DFT results

Compound  Space group  Case  Functional  Remark  Result  experimental value
Hg₅S₃Se₂  R3m  -  PBEsol  -  formation energy from the elements -0.18 eV/atom  -
4H-SrMnO₃  -  [11̄00] axis strained uniaxially by +2.4%  PBEsol  not the ground state  unit-cell parameter a 5.512 Å; length of lattice vector c 9.021 Å; density 5.416 g cm⁻³; avg. NN distance rNN 2.047 Å; minimum distance from Sr to its nearest neighbors 2.694 Å; d_max from Sr to its first coordination shell 2.868 Å  unstrained SrMnO3 (4H hexagonal perovskite, P63/mmc): a = 5.447, c = 9.083 Å (ceramic, 300 K, powder XRD)
Ti4Pt3CoSi8  Pm  -  r2SCAN  -  computed bandgap 0.00 eV  -
BaSrNbTiO₆  Pmmm  -  MACE-MPA-0 (machine-learned potential)  -  cell volume per atom 13.4 A^3/atom  -
Ge₂Si  I4̄m2  biaxially strained by +1% in the (001) plane  Tersoff (force field)  -  softest optical mode frequency at q = 0 (negative if unstable) 134.9 cm-1  -
TiAg  Pm3̄m  -  WC  -  single-crystal elastic constant C12 126.5 GPa; highest spin moment of any atom 0.919 μ_B; Poisson's ratio (Hill) 0.381  -
half-Heusler MgCuBi  F4̄3m  -  PBEsol  -  unit-cell parameter a 6.336 Å; density 7.753 g cm⁻³; avg. NN distance rNN 2.743 Å; minimum distance from Bi to its nearest neighbors 2.743 Å; d_max from Bi to its first coordination shell 2.743 Å  a = 6.269 Å (cubic)
TiO₂  Fd3̄m  -  PBE  -  low-frequency dielectric constant 7.5  TiO2 (rutile, P42/mnm): static permittivity 173 (single crystal, along the principal crystal axis)
HfGeSn₂O₈  Pmm2  -  PBE  -  computed minimum direct energy gap 0.937 eV  -
GeCSi6  Cm  -  BLYP  doubtful: it includes the strain energy of another functional's geometry  formation energy from the elements 0.20 eV/atom  -
CuCo₄Ni₃  P4̄m2  -  MACE-MPA-0 (machine-learned potential)  -  formation energy from the elements 0.04 eV/atom  -
AgBiTeCl₂  Cmcm  -  LDA  -  directionally averaged hole effective mass (harmonic mean) 1.017 m_e  -
ferruccite (NaBF₄)  -  biaxially strained by +0.5% in the (100) plane  PBEsol  -  d_max from F to its first coordination shell 1.406 Å; ε⊥ (normal to the (100) plane) -0.190 %  -
ZnMg  P4/mmm  -  PBEsol  -  electronic DOS in a window of about ±0.2 eV centered on the Fermi energy 0.319 states/eV per atom; GH 17.21 GPa; Young's modulus E in the Hill approximation 46.83 GPa; single-crystal elastic constant C11 65.39 GPa; single-crystal elastic constant C12 49.46 GPa; single-crystal elastic constant C13 54.38 GPa  -
C  R3̄m  biaxially strained by -1% in the (0001) plane  LDA  without LO-TO splitting  highest phonon wavenumber at q = 0 (without LO–TO splitting) 1669 cm-1  unstrained C (diamond, Fd-3m): highest zone-centre phonon 1332.3 cm⁻¹ (Raman)
1T-NbTe₂  P3̄m1  -  optB88-vdW  without LO-TO splitting  highest phonon wavenumber at q = 0 (without LO–TO splitting) 246 cm-1  NbTe2 (monoclinic distorted 1T, C2/m): highest zone-centre phonon 254.1 cm⁻¹ (Raman spectroscopy)
Cs2Pb2Cl3Br3  P-4m2  +2% biaxial strain in the (001) plane  PBEsol  -  cell volume per atom 39.3 A^3/atom  -
CuSn₂  I4/mmm  -  PBE+D3(BJ)  -  formation energy from the elements 0.06 eV/atom  -
ZnGeO₂  C2/m  at 1.5 gigapascals  rev-vdW-DF2  -  computed minimum direct energy gap 1.470 eV  -
Sr3HfZrO7  I4mm  -  r2SCAN  -  directionally averaged hole effective mass (harmonic mean) 1.408 m_e  -
Ba₂ZnS₃  Pnma  (001) in-plane biaxial strain of -1.5%, no out-of-plane cell relaxation  PBE  -  directionally averaged hole effective mass (harmonic mean) 0.709 m_e; energy relative to the unstrained structure 4.211 meV/atom; direction-averaged in-plane stress σip (positive for tension) -1.582 GPa  -
titanite (CaTiSiO₅)  C2/c  biaxially strained by +3% in the (100) plane  LDA  -  cell volume per atom 11.7 A^3/atom  unstrained CaTiSiO5 (C2/c): volume 11.49 Å³/atom (diffraction)
Al₄SnO₈  C2/m  -  SevenNet-0 (machine-learned potential)  -  cell volume per atom 10.9 A^3/atom  -
NaO₃Cl  P2₁/m  -  PBEsol  -  softest optical mode frequency at q = 0 (negative if unstable) 31.54 cm-1; orientationally averaged electronic relative permittivity εr,∞ 2.465; directionally averaged long-wavelength refractive index 1.570  NaO3Cl (P213): electronic permittivity 2.26 (square of refractive index, labelled sodium D line); NaO3Cl (cubic 23): refractive index 1.515
NbPI  P6̄m2  biaxially strained by +0.5% in the (0001) plane  PBE+D3(BJ)  -  cell volume per atom 21.6 A^3/atom  -
ReSTe  R3m  -  r²SCAN+D3(BJ)  -  cell volume per atom 20.6 A^3/atom  ReSTe (F-43m): volume 21.11 Å³/atom (296 K, diffraction)
ZrTi₂MoN₄  R3m  at 1.5 gigapascals  PBE  -  cell volume per atom 10.3 A^3/atom  -
hexagonal-diamond Ge  -  -  PBEsol  -  cell volume per atom 23.0 A^3/atom  Ge (Fd-3m): volume 22.64 Å³/atom (298 K, diffraction)
Hg₄STe₃  P4̄m2  -  PBEsol+D3(BJ)  doubtful: it includes the strain energy of another functional's geometry  formation energy from the elements -0.07 eV/atom  -
HfZrSe4  P-3m1  +1.5% biaxial strain in the (0001) plane  PET-OMat-S+D3(BJ) (machine-learned potential)  -  energy relative to the unstrained structure 4.530 meV/atom; direction-averaged in-plane stress σip (positive for tension) 1.932 GPa  -
Mo₃ReS₈  Pm  -  PBE+D3(BJ)  -  unit-cell parameter a 5.464 Å; cell parameter along the b axis 3.138 Å; length of lattice vector c 12.12 Å; density 5.906 g cm⁻³; avg. NN distance rNN 2.391 Å; conventional-cell β 98.62 °  -
AuNiCu₄Ga₄  P4mm  -  PW91  -  formation energy from the elements -0.01 eV/atom  -